According to PBE+D4, hexagonal AlAs$_{6}$B$_{5}$ [P-6m2] (remark: doubtful: it includes the strain energy of another functional's geometry) has a formation enthalpy of 0.67 eV per atom.
At the GGA-PBE level, tetragonal zirconia (+3.6% biaxial strain parallel to (001)) (remark: without LO-TO splitting) shows a highest phonon wavenumber at q = 0 (without LO–TO splitting) of 594 cm-1. Measurements on unstrained ZrO2 (tetragonal, P42/nmc) find a highest zone-centre phonon of 648 cm⁻¹ (powder, Raman spectroscopy).
At the r²SCAN level, monoclinic AuCs$_{2}$CuO$_{2}$ [C2/m] shows a m$_{e}$* of 1.02 m₀.
According to DFT-LDA, monoclinic ordered ZnS$_{0.5}$Se$_{0.5}$ [Cm] (remark: doubtful: it includes the strain energy of another functional's geometry) has a formation enthalpy of -0.68 eV per atom.